r2SCAN predicts that tetragonal Cu2Ag2Co (space group I4/mmm, tetragonal) (+1% biaxial strain parallel to (001)) has a density of states within about 0.2 eV of the Fermi level of 0.392 states/eV per atom, a spin polarisation near the Fermi level of -28.67 %, a largest spin moment on one atom of 1.852 μB, an orbital moment of the most magnetic element of 0.084 μB, an energy relative to the unstrained cell of 0.673 meV/atom and a mean in-plane stress, positive in tension of 0.717 GPa.

PBEsol gives tetragonal Sn5SSe3Te (space group I4mm, tetragonal) (+1% uniaxial strain parallel to [001]) a calculated band gap of 0.0 eV.

TM gives hexagonal PdCo7 (space group P-6m2, hexagonal) (+1% biaxial strain parallel to (10-10)) a density of states within about 0.2 eV of the Fermi level of 0.852 states/eV per atom, a spin polarisation near the Fermi level of -65.84 % and a largest spin moment on one atom of 1.738 μB.

r2SCAN predicts that PtNi3Ge2 (space group P-6m2) has a formation energy of -0.2 eV per atom.

PBEsol gives α-WC a volume of 10 Å³ per atom. As measured, it has a volume of 10.38 Å³/atom (diffraction).

SevenNet-l3i5 (machine-learned potential) gives orthorhombic MnW5 (space group Cmmm, orthorhombic) a bulk modulus of 273 GPa.

PBEsol predicts that tetragonal Ir9CrV2 (space group P4/mmm, tetragonal) has a spin polarisation near the Fermi level of 23.29 %, a shear modulus (Hill average) of 240.8 GPa, a Young's modulus (Hill average) of 588.0 GPa, an elastic constant C11 of 594.2 GPa, an elastic constant C12 of 228.6 GPa and an elastic constant C13 of 230.7 GPa.

HSE06 predicts that tetragonal Al4CuNi2Pt (space group P4mm, tetragonal) has a calculated band gap of 0.0 eV.

r2SCAN predicts that CoWAs2 (space group P63/mmc) (on the lattice of CoWP2) has a calculated band gap of 0.0 eV.

LDA+U predicts that B1 ZnO (-1.5% uniaxial strain parallel to [001]) has a volume of 9 Å³ per atom. When unstrained ZnO (P63mc) is measured, the volume is 11.90 Å³/atom (298 K, diffraction).

HSE06 gives orthorhombic Pb2AcNaS4 (space group Cccm, orthorhombic) an energy relative to the I4/mmm order of 24.07 meV/atom.

HSE06+D3 gives POF (space group P21) (+1.2% uniaxial strain along [001]) a longest distance from O to its first shell of neighbours of 1.642 Å.

HLE17 gives Al3AuO6 (space group P-1) (at 6 GPa) a calculated band gap of 1.8 eV.

PBEsol gives rhombohedral TiCoY2O6 (space group R-3, rhombohedral) (remark: doubtful) a net magnetic moment of 0.3 μB per atom.

LDA predicts that orthorhombic Ga3ZnTi2 (space group Cmmm, orthorhombic) has a density of states within about 0.2 eV of the Fermi level of 0.457 states/eV per atom.

HSE06 gives Pb5Se7 (space group C2/m) a calculated band gap of 0.0 eV.

PBEsol predicts that tetragonal NbAlSr2O6 (space group P4/mmm, tetragonal) has a formation energy of -3.1 eV per atom.

PBEsol gives cubic NbAlCa2O6 (space group Fm-3m, cubic) a formation energy of -3.1 eV per atom.

r2SCAN+rVV10 predicts that orthorhombic Co2Cr2VNb3 (space group Cmmm, orthorhombic) has a density of states within about 0.4 eV of the Fermi level of 0.893 states/eV per atom and an energy relative to the I4mm order of -30.76 meV/atom.

LAK gives tetragonal ScSbS (space group P4/nmm, tetragonal) a volume of 23 Å³ per atom.

r2SCAN gives cubic Cu2YMg (space group Fm-3m, cubic) a density of states within about 0.2 eV of the Fermi level of 0.737 states/eV per atom, a mean Fermi velocity of 4.854 10⁵ m/s, a shear modulus (Hill average) of 22.72 GPa, a Young's modulus (Hill average) of 61.91 GPa, an elastic constant C11 of 109.0 GPa and an elastic constant C12 of 58.09 GPa.

vdW-DF2 gives orthorhombic LaSb2 (space group Cmmm, orthorhombic) a calculated band gap of 0.0 eV. In the lab, LaSb2 (Cmce) shows a band gap of 0 eV (a metal, no gap).

r2SCAN gives Ba2IrAu (space group R3m) (+2.4% biaxial strain in the (0001) plane) a volume of 40 Å³ per atom.

HSE06 gives rhombohedral Al4In3As4P3 (space group R3m, rhombohedral) a calculated band gap of 1.5 eV.

PBEsol predicts that orthorhombic NiSc3 (space group Cmcm, orthorhombic) (-1.5% biaxial strain parallel to (001)) has a density of states within about 0.2 eV of the Fermi level of 1.445 states/eV per atom, an energy relative to the unstrained cell of 2.788 meV/atom and a mean in-plane stress, positive in tension of -1.740 GPa.

PBEsol+SOC predicts that monoclinic AlNiCl6 (space group C2/m, monoclinic) (+1.5% biaxial strain parallel to (100)) has a density of states within about 0.4 eV of the Fermi level of 0.343 states/eV per atom, a largest spin moment on one atom of 0.663 μB and a largest orbital moment on one atom, in size of 0.037 μB.

LDA (VWN) gives fcc Ni a density of states within about 0.2 eV of the Fermi level of 1.719 states/eV per atom, a mean Fermi velocity of 2.779 10⁵ m/s, a spin polarisation near the Fermi level of -79.44 % and a largest spin moment on one atom of 0.609 μB. Experimentally, it has an ordered moment of 0.6 μB (fcc, for Ni, 0 K, neutron diffraction).

PBEsol predicts that cubic NiLaO3 (space group Pm-3m, cubic) has a density of states within about 0.2 eV of the Fermi level of 0.302 states/eV per atom.

HSE06 predicts that monoclinic VPt2S6 (space group C2/m, monoclinic) (remark: doubtful: it includes the strain energy of another functional's geometry) has a formation energy of -0.6 eV per atom.

LDA gives tetragonal Li5PTe (space group P4/mmm, tetragonal) an elastic Debye temperature of 431.9 K.

MACE-MPA-0 (machine-learned potential) gives monoclinic SnThS3 (space group P2_1/m, monoclinic) a formation energy of -1.3 eV per atom.

rSCAN gives orthorhombic V3B4 (space group Immm, orthorhombic) a calculated band gap of 0.0 eV.